Simulation summary

1. tetragonal Hf1 S8 Sn1 Zr2 (space group I-4): MACE-MPA-0 (machine-learned potential) (remark: without LO-TO splitting) highest phonon wavenumber at q = 0 (without LO–TO splitting) 342 cm⁻¹
2. orthorhombic ordered Si0.5Ge0.5 (space group Amm2), ε_biax = +2.4% in the (100) plane: r2SCAN (remark: without LO-TO splitting) highest phonon wavenumber at q = 0 (without LO–TO splitting) 443 cm⁻¹; vs expt.: Si0.5Ge0.5 (diamond-type random alloy, Fd-3m): highest zone-centre phonon = 490 cm⁻¹ (film, 300 K, Raman scattering)
3. tetragonal ordered PbSe0.5Te0.5 (space group P4/mmm), under uniaxial strain of +1.5% in the [110] direction, other dimensions fixed: PBE (remark: without LO-TO splitting) highest phonon wavenumber at q = 0 (without LO–TO splitting) 76 cm⁻¹
4. Mg7Se2Te5 (space group R3m): PET-OMat-S (machine-learned potential) (remark: without LO-TO splitting) highest phonon wavenumber at q = 0 (without LO–TO splitting) 300 cm⁻¹
5. tetragonal Br1 Pb2 Sb1 (space group P4/mmm): PBE (remark: without LO-TO splitting) highest phonon wavenumber at q = 0 (without LO–TO splitting) 99 cm⁻¹
6. GeSi4C5 (space group Imm2): PET-MAD-S 1.6 (machine-learned potential) (remark: without LO-TO splitting) highest phonon wavenumber at q = 0 (without LO–TO splitting) 870 cm⁻¹
7. tetragonal Na3 O4 P1 (space group I-42m), using the Na3VO4 cell parameters: r2SCAN (remark: without LO-TO splitting) highest phonon wavenumber at q = 0 (without LO–TO splitting) 972 cm⁻¹
8. Mo1 S1 Te1, two-dimensional structure, in-plane εxx = εyy = +1%: Stillinger-Weber (force field) (remark: without LO-TO splitting) highest phonon wavenumber at q = 0 (without LO–TO splitting) 483 cm⁻¹
9. PbBiInTe4 (space group I-4m2): GFN1-xTB (tight binding) (remark: without LO-TO splitting) highest phonon wavenumber at q = 0 (without LO–TO splitting) 164 cm⁻¹
10. rhombohedral Al2 O6 Sn1 Sr1 (space group R32): rigid-ion Morse (force field) (remark: without LO-TO splitting) highest phonon wavenumber at q = 0 (without LO–TO splitting) 877 cm⁻¹
11. hexagonal Re1 Te4 W1 (space group P-6m2): rev-vdW-DF2 (remark: without LO-TO splitting) highest phonon wavenumber at q = 0 (without LO–TO splitting) 231 cm⁻¹
12. Pd4SiGe3 (space group Pm): SevenNet-l3i5 (machine-learned potential) (remark: without LO-TO splitting) highest phonon wavenumber at q = 0 (without LO–TO splitting) 305 cm⁻¹
13. ordered MoTe1.5S0.5, two-dimensional structure: LDA (remark: without LO-TO splitting) highest phonon wavenumber at q = 0 (without LO–TO splitting) 385 cm⁻¹
14. BaPd2P2 (space group P4/mmm): PBEsol (remark: without LO-TO splitting) highest phonon wavenumber at q = 0 (without LO–TO splitting) 325 cm⁻¹
15. rhombohedral ordered Hg0.5Zn0.5Te (space group R3m), +3.6% biaxial strain in (11-20), no Poisson relaxation: MACE-MPA-0 (machine-learned potential) (remark: without LO-TO splitting) highest phonon wavenumber at q = 0 (without LO–TO splitting) 133 cm⁻¹
16. tetragonal BiOBr (space group P4/nmm), under uniaxial strain of +1.5% in the [100] direction: optB88-vdW (remark: without LO-TO splitting) highest phonon wavenumber at q = 0 (without LO–TO splitting) 430 cm⁻¹
17. monoclinic Al4 N3 P1 (space group Pm): PET-MAD-S 1.6 (machine-learned potential) (remark: without LO-TO splitting) highest phonon wavenumber at q = 0 (without LO–TO splitting) 733 cm⁻¹
18. ScFe5 (space group P6/mmm): MACE-MPA-0 (machine-learned potential) (remark: without LO-TO splitting) highest phonon wavenumber at q = 0 (without LO–TO splitting) 264 cm⁻¹
19. cubic Ag1 Ru3 (space group Pm-3m): PET-OMat-S (machine-learned potential) (remark: without LO-TO splitting) highest phonon wavenumber at q = 0 (without LO–TO splitting) 215 cm⁻¹
20. KTaO3 (space group Pm-3m), +1.6% biaxial strain in the (111) plane: PBE (remark: without LO-TO splitting) highest phonon wavenumber at q = 0 (without LO–TO splitting) 492 cm⁻¹; vs expt.: unstrained KTaO3 (cubic perovskite, Pm-3m): highest zone-centre phonon = 838 cm⁻¹ (232 K, infrared reflectance)
21. Se1 Te1 W1, two-dimensional structure: PBEsol (remark: without LO-TO splitting) highest phonon wavenumber at q = 0 (without LO–TO splitting) 279 cm⁻¹
22. Mg3Sb2 (space group P-3m1): PBEsol+D3(BJ) (remark: without LO-TO splitting) highest phonon wavenumber at q = 0 (without LO–TO splitting) 260 cm⁻¹
23. rhombohedral C1 Ge4 Si3 Sn2 (space group R3m): PET-MAD-S 1.6 (machine-learned potential) (remark: without LO-TO splitting) highest phonon wavenumber at q = 0 (without LO–TO splitting) 619 cm⁻¹
24. orthorhombic ordered Ge0.25Si0.75 (space group Imm2), ε_biax = +1.5% in the (010) plane: Tersoff (force field) (remark: without LO-TO splitting) highest phonon wavenumber at q = 0 (without LO–TO splitting) 514 cm⁻¹; vs expt.: Ge0.25Si0.75 (diamond-type random alloy, Fd-3m): highest zone-centre phonon = 502 cm⁻¹ (film, 300 K, Raman scattering)